Calculated properties

formula & symmetry & method & cell volume per atom [Å³ per atom] & measured \\
\hline
Ba2HgTe2 & P4/nmm, no. 129 & r²SCAN+rVV10 & 39 & - \\
LuMgAlSe4 & Imma, no. 74 & r²SCANh & 24 & - \\
K2V(PO4)2 & P-3, no. 147 & r²SCAN+U & 15 & K2V(PO4)2 (P4bm): volume = 14.28 Å³/atom (diffraction) \\
In7Al8IrO24 & P-3m1, no. 164 & r²SCANh & 11 & - \\
CsScHf3Te2S6 & P-3m1, no. 164 & r²SCAN+rVV10 & 31 & - \\
LaPa3C4 & P4/mmm, no. 123 & r²SCAN+rVV10 & 17 & - \\
Zr4SnC3 & P6_3/mmc, no. 194 & PBEsol & 15 & - \\
Tl2S & P-3m1, no. 164 & r²SCAN+rVV10 & 30 & volume = 28.71 Å³/atom (diffraction) \\